compound & space group & system & theory & remark & result & experiment \\
\hline
cubic OsV6Ge & Pm-3 & As-on-Ge substitution, 1 of 4 replaced & PET-OMAD-S (machine-learned potential) & - & substitution energy -0.42 eV & - \\
monoclinic Ga3InSe2S2 & Pm & sheet, 2 ML & SevenNet-0+D3(BJ) (machine-learned potential) & - & cleavage energy 0.28 J/m2 & - \\
rock-salt TiC & Fm-3m & - & PET-OMAD-S (machine-learned potential) & - & formation energy -0.93 eV/atom & formation enthalpy -43.85 kcal/mol (cubic) \\
zabuyelite (Li2CO3) & C2/c & (001) surface, 8.4 Å thick film & PBEsol & - & electron affinity 0.98 eV & - \\
rhombohedral ZnSiN2 & R3m & (11-20) surface, 7.6 Å thick film & HSE06@PBE & - & ionization energy 6.47 eV & - \\
hexagonal CuNb & P63/mmc & (11-20) surface, 8.0 Å thick film & PBE & - & theoretical band gap 0.00 eV & - \\
BiYO2Te & I4mm & neutral Y vacancy, 25-atom cell & PBE & doubtful: the moment doesn't fit the electron count, so bands are partly filled on this k-mesh & net spin moment of the cell 0.559 μB; largest spin moment on one atom 0.121 μB & - \\
rhombohedral ZrHfAl4C5 & R3m & Sn-on-Al substitution (site 1 of 4), 1 of 12 replaced & rev-vdW-DF2 & doubtful: it includes the strain energy of another functional's geometry & substitution energy 2.62 eV & - \\
tetragonal MoWTa & I4mm & (100) surface, 9.5 Å thick film & PBE & - & work function 3.52 eV & - \\
hcp Zr & - & (0001) surface, 12.9 Å thick film & PBEsol & - & density of states within about 0.2 eV of the Fermi level 1.240 states/eV per atom & - \\
Rb3Bi & P63/mmc & (0001) surface, 17.4 Å film & r2SCAN & - & theoretical band gap 0.28 eV & - \\
rhombohedral Ge7Si5 & R3 & P-on-Si substitution (site 1 of 5), 1 of 10 replaced & PET-OMAD-S (machine-learned potential) & - & substitution energy 0.26 eV & - \\
tetragonal NiLaBP & P4/nmm & (100) surface, 10.1 Å thick film & PBEsol & - & density of states within about 0.2 eV of the Fermi level 0.434 states/eV per atom & - \\
orthorhombic TiGeSi & Fdd2 & Zr-on-Ti substitution, Zr doping level: 12.5% & r2SCAN & - & density of states within about 0.4 eV of the Fermi level 0.333 states/eV per atom & - \\
NbS2 & - & sheet & rSCAN & - & work function 6.24 eV & - \\
rutile OsO2 & - & (100) surface, 6.7 Å thick film & PBEsol & - & work function 5.39 eV & - \\
HfZr3O8 & P1 & - & MACE-MPA-0 (machine-learned potential) & - & transverse speed of sound in a polycrystal 3.711 km/s; elastic Debye temperature 543.6 K & - \\
tetragonal Os2CsO6 & I41/amd & N-on-O substitution, 1 of 24 replaced & PBE & doubtful: it includes the strain energy of another functional's geometry & substitution energy 1.94 eV & - \\
tetragonal TaGeSi & I4mm & - & AM05 & - & volume 15.1 Å³/atom & - \\
monoclinic Sc2LiNaF8 & P2/m & - & PBE & - & bulk modulus 63 GPa & - \\
MoNi & P4/nmm & (110) surface, 11.1 Å film & PET-OMat-S (machine-learned potential) & - & surface energy 2.22 J/m2 & - \\
zinc-blende BP & F-43m & (110) surface, 8.0 Å film & HSE06@PBE & - & electron affinity 4.75 eV & - \\
monoclinic Ta3Ge2Si4 & C2 & neutral Ge on the Ta site (10-fold site), 27-atom simulation cell, with respect to the elemental phases & PBEsol & doubtful: it includes the strain energy of another functional's geometry & formation energy 3.94 eV & - \\
In4GaP5 & R3m & (11-20) surface, 6.1 Å film & PBE & - & ionization energy 5.28 eV & - \\
BiSbI2Br4 & - & sheet & MACE-MPA-0 (machine-learned potential) & doubtful: the cell and its end members may not have kept one structure & energy of mixing from BiSbI6 and BiSbBr6 as such sheets 2.725 meV/atom & - \\
Sc4InN5 & R-3m & neutral F interstitial, 30-atom cell & PBEsol & - & largest shift of a host atom 0.323 Å & - \\
NbMoN2 & P-6m2 & neutral Mo-on-Nb antisite, 36-atom cell, from the pure elements & PET-OMat-S (machine-learned potential) & - & formation energy 1.37 eV & - \\
trigonal WSeS & P-3m1 & - & HSE06@PBE & - & theoretical widest gap near the Fermi level 1.241 eV; theoretical gap between filled and empty levels 1.241 eV & WSeS (P3m1): optical gap 1.9 eV (film, 1 layer, 0 K, photoluminescence) \\
rhombohedral ZnMgTe2 & R3m & (11-20) surface, 4.4 Å thick film & HSEsol & - & theoretical smallest direct gap 3.406 eV & - \\
FeSi-type CoSi & - & (001) surface, 8.9 Å thick film & PET-OMat-S (machine-learned potential) & - & surface energy 1.89 J/m2 & - \\
Ni2AgSn & Fm-3m & (110) surface, 8.6 Å film & PBEsol & - & surface energy 1.25 J/m2 & - \\
trigonal Al2Ga3InN6 & P3m1 & - & LDA & - & bulk modulus 187 GPa & - \\